LiHf2Co2CuSn2 (R3m) by HSE06 hybrid DFT => calculated smallest valence-to-conduction band separation at the same k-point 0.84 eV
thallium pentasulfide (P212121) by HSE06 hybrid DFT => calculated smallest valence-to-conduction band separation at the same k-point 2.55 eV
UWO6 (P4) by r2SCAN+U => calculated smallest valence-to-conduction band separation at the same k-point 2.12 eV
germanium disulfide (P-3m1) by HSE06+D3 => calculated smallest valence-to-conduction band separation at the same k-point 1.77 eV, D_calc 4.04 g/cc, E_compound − E_competing phases 94 meV/atom; vs experiment: GeS2 (orthorhombic, Fdd2): density = 3.01 g/cm³ (298 K)
Li3LaTi2Nb2O12 (R3) by HSE06 hybrid DFT => calculated smallest valence-to-conduction band separation at the same k-point 4.07 eV, bandgap calculated with spin–orbit coupling (SOC) 4.03 eV, D_calc 4.89 g/cc, E_compound − E_competing phases 46 meV/atom
BaHgCdSb2 (Pnma) by HSE06+D3 => calculated smallest valence-to-conduction band separation at the same k-point 0.52 eV, D_calc 7.79 g/cc, E_compound − E_competing phases 23 meV/atom
InI (Fm-3m) by r2SCAN meta-GGA => calculated smallest valence-to-conduction band separation at the same k-point 1.46 eV
Al2Si5C5N2 (R3m) by HSE06 hybrid DFT => calculated smallest valence-to-conduction band separation at the same k-point 2.88 eV
RbK3Hg4Sb4Te10Se2 (Pm) by r2SCAN meta-GGA => calculated smallest valence-to-conduction band separation at the same k-point 1.10 eV
WZ aluminum arsenide by HSE06 hybrid DFT => calculated smallest valence-to-conduction band separation at the same k-point 2.50 eV, bandgap calculated with spin–orbit coupling (SOC) 2.29 eV, D_calc 3.69 g/cc, E_compound − E_competing phases 6 meV/atom; vs experiment: AlAs (F-43m): density = 3.73 g/cm³ (300 K); AlAs (phase not stated): band gap = 2.2 eV (at 0 or 4 K); AlAs (zincblende, F-43m): smallest direct gap = 3.03 eV (300 K, excitonic gap, high impurity content, photoluminescence)
LiMgB3C3 (P6322) by HSE06 hybrid DFT => calculated smallest valence-to-conduction band separation at the same k-point 1.69 eV
AlVTe2O8 (P21/c) by HSE06 hybrid DFT => calculated smallest valence-to-conduction band separation at the same k-point 3.99 eV; vs experiment: band gap = 2.9 eV (UV-vis diffuse reflectance)